## cobalt(II) sulfide (CoS) [P-3m1, No. 164], iron atom occupying a cobalt lattice site, 1 in every 18 substituted
r2SCAN results
lattice constant a: 3.304 Å
lattice constant c: 5.210 Å
mean distance from the doped site to its 8 nearest neighbours: 2.379 Å
change in volume per atom: -0.081 %

## FeCo2Pt5Ni2 [P4/mmm, No. 123], copper atom occupying a cobalt lattice site, doped with 10% copper
r²SCAN+rVV10 results
density of states within about 0.4 eV of the Fermi level: 0.837 states/eV per atom
spin polarisation near the Fermi level: -59.28 %
net spin moment of the cell: 53.11 μB
largest spin moment on one atom: 3.285 μB

## NbW8 [I4/mmm, No. 139]
PET-OMat-S (machine-learned potential) results
lowest optical phonon at the zone centre (negative if imaginary): 119.7 cm⁻¹

## barium hafnium sulfide (BaHfS3) [R-3c, No. 167], (10-10)-oriented surface, film thickness 4.1 Å
vdW-DF-C09 results
calculated smallest direct gap: 2.619 eV

## FePd2Ni6 [C2/m], (010) surface, 3.6 Å film
r2SCAN results
density of states within about 0.2 eV of the Fermi level: 1.058 states/eV per atom
spin polarisation near the Fermi level: -66.80 %
largest spin moment on one atom: 3.383 μB

## YCu3Ga2 [Cmmm, No. 65], zinc atom occupying a copper lattice site (8-fold site), 1 in every 18 substituted
r2SCAN results
lattice constant a: 5.196 Å
lattice constant b: 8.763 Å
lattice constant c: 4.092 Å
mean distance from the doped site to its 8 nearest neighbours: 2.552 Å
change in volume per atom: 0.465 %

## MnSn4Te5 [I4, No. 79], (110)-oriented surface, film thickness 20.7 Å
r²SCAN+rVV10 results
remark: not the ground state
electron affinity: 4.02 eV

## potassium neodymium tungstate (KNdW2O8) [C2/m, No. 12], neutral tungsten vacancy defect (4-fold site), supercell size: 24 atoms
DD-r²SCANH results
remark: doubtful: the result may owe much to the strain of another method's geometry
calculated widest gap near the Fermi level: 3.793 eV
calculated gap between filled and empty levels: 3.793 eV

## RhPt2, (001) film, about 12 Å thick, with Ni for the outermost Pt
r2SCAN results
net moment: 0.82 μB per atom

## SrCa2Pd2 [P4/mbm, No. 127], gold atom occupying a palladium lattice site, 1 in every 12 substituted
SCAN+rVV10 results
density of states within about 0.4 eV of the Fermi level: 0.417 states/eV per atom

## UPtIn [P-62m, No. 189], (10-10)-oriented surface, film thickness 6.3 Å
LDA results
density of states within about 0.2 eV of the Fermi level: 3.287 states/eV per atom
spin polarisation near the Fermi level: 69.25 %
largest spin moment on one atom: 2.321 μB

## MoCo3Al2 [P4/mmm, No. 123], (101)-oriented surface, film thickness 10.5 Å
r2SCAN results
surface energy: 3.00 J/m²

## Hf2NbWC4 [P-1, No. 2]
rev-vdW-DF2 results
density of states within about 0.4 eV of the Fermi level: 0.316 states/eV per atom

## MoCr8, (101) film, approximately 8 Å thick, {310} in cubic notation, with vanadium replacing the outermost chromium
HISS results
calculated band gap: 0.00 eV

## Sb6SSe3Te5 [P1, No. 1], neutral selenium vacancy defect (site 2 of 3), 30-atom supercell, referenced to the pure elements
r²SCAN+D3(BJ) results
defect formation energy: 1.40 eV

## BaZnO2 [Pna21]
r²SCAN+D3(BJ) results
volume: 16.8 Å³ per atom
experiment: BaZnO2 (P3121): volume 16.84 Å³/atom (diffraction)